First-principles data

With r2SCAN meta-GGA, we obtain for hexagonal close-packed Os (at a pressure of 6 GPa) a computed Eg of 0.00 eV. Experiment gives Os (P63/mmc) at ambient pressure a band gap of 0 eV (a metal, no gap).

Calculations on GeO in Cmc21 (at 2 GPa) with HSE06 hybrid DFT yield a computed Eg of 2.50 eV.

With DFT (PBEsol), we obtain for a sheet of NbWS2Se2 an electronic density of states near the Fermi level (within about 0.2 eV) of 0.417 states/eV per atom.

Calculations on monoclinic Al6MoNb in C2/m with PET-OMat-S (machine-learned potential) yield a V/N of 15.6 Å³ per atom.

Calculations on cubic Cl6Cs2LiY in Fm-3m (at a pressure of 4 GPa) with SevenNet-l3i5 (machine-learned potential) yield a V/N of 26.1 Å³ per atom. In experiments on Cl6Cs2LiY (Fm-3m) at ambient pressure, the volume is 28.82 Å³/atom (diffraction).

With DFT (PBE), we obtain for monoclinic Al4Pt3 in C2/m an electronic density of states near the Fermi level (within about 0.2 eV) of 0.381 states/eV per atom.

Calculations on a sheet of Al2GaIn3Se6 (biaxially strained in plane by +1.5%) with PBE0@PBE (remark: doubtful) yield a VBM depth below vacuum of 6.95 eV.

With DFT (PBEsol), we obtain for trigonal Ge6Si5Sn in P3m1 (biaxially strained by +3% in the (0001) plane, cell otherwise fixed) a mean nearest-neighbor separation of 2.450 Å, a distance from tin to the closest atom in its first coordination shell of 2.579 Å and a longest Sn bond length in the first coordination shell of 2.665 Å.

With r2SCAN+D3(BJ)-ATM, we obtain for trigonal PtS2 in P-3m1 (biaxially strained by +1.6% in the (0001) plane, cell otherwise fixed) (remark: doubtful: it relaxed to a cell whose proportions differ from the given one's by over 8%) an energy relative to the unstrained structure of 7.891 meV atom⁻¹ and a mean in-plane stress (negative in compression) of 4.025 GPa.

Calculations on cubic AlLaO3 (uniaxial strain ε = -2% along [001]) with HSE06@PBE yield a computed Eg of 4.94 eV. In experiments on unstrained AlLaO3 (perovskite, R-3c), the band gap is 5.6 eV.

Calculations on trigonal PtS4Sn in P3m1 with r2SCAN+D3(BJ) yield an orientationally averaged effective hole mass (harmonic average) of 1.306 mₑ.

Calculations on orthorhombic CaNb2O6Ta in Amm2 (lattice parameters set to BaTaNb2O6 values) with r2SCAN meta-GGA yield a computed Eg of 0.00 eV.

With DFT (PBEsol), we obtain for 3C-CSi a CBM effective mass of 0.29 mₑ. Measurements on CSi (F-43m) find an electron mass of 0.31 m_e (zincblende).

Calculations on tetragonal AgPt2Zn in P4/mmm (-3% isotropic strain within the (001) plane) with DFT (PBE) yield a mean in-plane stress (negative in compression) of -5.855 GPa.

Calculations on rocksalt CHf (uniaxial strain ε = +1% along [001]) with DFT (PBEsol) yield a lowest optical-branch frequency at the BZ center (negative for an imaginary mode) of 422.4 cm⁻¹.

Calculations on cubic perovskite O3SrTi with MACE-MPA-0 (machine-learned potential) (remark: without LO-TO splitting) yield a highest phonon wavenumber at q = 0 (without LO–TO splitting) of 501 cm⁻¹. As measured, O3SrTi (Pm-3m) has a highest zone-centre phonon of 546.1 cm⁻¹ (cubic perovskite, single crystal, 300 K, FTIR reflectivity).

Calculations on Ca2Bi2O5 in P21/c with SCAN (remark: doubtful: it includes the strain energy of another functional's geometry) yield an enthalpy of formation of -2.11 eV/atom.

With rVV10, we obtain for trigonal HfS2Se2Sn in P3m1 (uniaxial strain ε = -0.75% along [11-20]) (remark: without LO-TO splitting) a highest phonon wavenumber at q = 0 (without LO–TO splitting) of 308 cm⁻¹.

Calculations on trigonal O2Ti in P3_121 with rSCAN yield a computed Eg of 3.90 eV. When O2Ti (anatase, I41/amd) is measured, the band gap is 3.23 eV.

With DFT-LDA, we obtain for LiZr2NiIn in Cmmm a lowest optical-branch frequency at the BZ center (negative for an imaginary mode) of 87.25 cm⁻¹.

Calculations on monoclinic O6Si2Ti in C2 (-1.5% isotropic strain within the (001) plane) with PET-MAD-S 1.6 (machine-learned potential) yield an energy relative to the unstrained structure of 1.119 meV atom⁻¹ and a mean in-plane stress (negative in compression) of -0.859 GPa.

With r2SCAN meta-GGA, we obtain for hexagonal LaLuRu6Si4 in P6/mmm (at a pressure of 3 GPa) a V/N of 16.0 Å³ per atom.

Calculations on a sheet of CoFeO4 (biaxially strained in plane by +2%) with RPBE yield an electronic density of states near the Fermi level (within about 0.2 eV) of 0.645 states/eV per atom, a spin polarisation near the Fermi level of -48.38 % and a largest local magnetic moment (spin contribution) of 1.892 μB.

Calculations on orthorhombic S5V2 in Pbam (at a pressure of 1.5 GPa) with PET-OMat-S (machine-learned potential) yield a H − H(I4/mmm) of -140.9 meV atom⁻¹.

With SevenNet-0 (machine-learned potential), we obtain for tetragonal ClDyO4Y2 in P4/mmm a lowest optical-branch frequency at the BZ center (negative for an imaginary mode) of -72.20 cm⁻¹.

With DFT (PBE), we obtain for a sheet of Se2Te2VZr (remark: doubtful) a magnetization M of 0.22 μB/atom.

Calculations on Ru with DFT (PBEsol) (remark: without LO-TO splitting) yield a highest phonon wavenumber at q = 0 (without LO–TO splitting) of 268 cm⁻¹.

Calculations on hexagonal CuLuSn in P6_3mc (-1.6% isotropic strain within the (10-10) plane) with SCAN yield a computed Eg of 0.00 eV.

With DFT (PBEsol), we obtain for altaite (PbTe) a V/N of 33.4 Å³ per atom. Experimentally, it has a volume of 33.61 Å³/atom (298 K, diffraction).

With DFT (PBE), we obtain for orthorhombic Ga2InP3 in Cmc2_1 (uniaxial strain ε = +2% along [100]) a V/N of 22.8 Å³ per atom.

Calculations on trigonal BGaN2 in P3m1 with r2SCAN meta-GGA yield a CBM effective mass of 0.36 mₑ.

With MACE-MPA-0 (machine-learned potential), we obtain for tetragonal HfMoN3Zr in I4mm a V/N of 11.5 Å³ per atom.